Simulation summary

Crystal  Space group  System  Theory  Remark  Cell volume per atom [Å3/atom]  observed
EuAgGa<sub>3</sub>  No. 107  -  DFT (r2SCAN)  not the ground state  20.5  -
C3H6CrN2O6  P21/m  -2.25% biaxial strain in the (001) plane  rVV10  doubtful: the cell isn't fully relaxed  9.9  -
Kr  Fm-3m  -  CHGNet 0.3.0+D3(BJ) (machine-learned potential)  -  54.9  -
C<sub>9</sub>H<sub>8</sub>INO<sub>2</sub>S  No. 2  at 1.5 GPa  r2SCAN+D3(BJ)  -  10.8  C9H8INO2S (P-1) at ambient pressure: volume 12.69 Å³/atom (298 K, diffraction)
ordered In<sub>0.2</sub>Ga<sub>0.8</sub>P<sub>0.4</sub>As<sub>0.6</sub>  No. 44  -  hybrid DFT (HSE06)  -  22.9  -
Ba<sub>5</sub>Hf<sub>4</sub>O<sub>13</sub>  No. 139  -  CHGNet 0.3.0 (machine-learned potential)  -  15.6  -
NbV2Ge6  C222  -  SevenNet-0 (machine-learned potential)  -  15.6  -
BaSbO<sub>3</sub>  No. 12  -  DFT-PBEsol  -  15.1  -
CoPt<sub>2</sub>Pd<sub>5</sub>  No. 139  no spin  DFT (r2SCAN)  -  14.5  -
Nb<sub>8</sub>Mn  No. 139  -  HISS  -  17.1  -
Ta<sub>5</sub>S<sub>8</sub>  No. 12  -  r2SCAN+D3(BJ)  -  17.9  -
Mg2Hg3ZnS6  P3m1  -  hybrid DFT (HSE06)  -  23.9  -
Ni<sub>5</sub>PbSi  No. 123  -  DFT-PBEsol  -  12.7  -
WAl<sub>8</sub>  No. 139  -1% biaxial strain in the (001) plane  EAM (force field)  doubtful: it relaxed to a cell whose proportions differ from the given one's by over 8%  16.5  -
SrCd<sub>5</sub>P<sub>4</sub>  No. 164  -  DFT (r2SCAN)  -  22.8  -
NbWCN  No. 156  at 9 GPa  DFT (r2SCAN)  -  10.5  -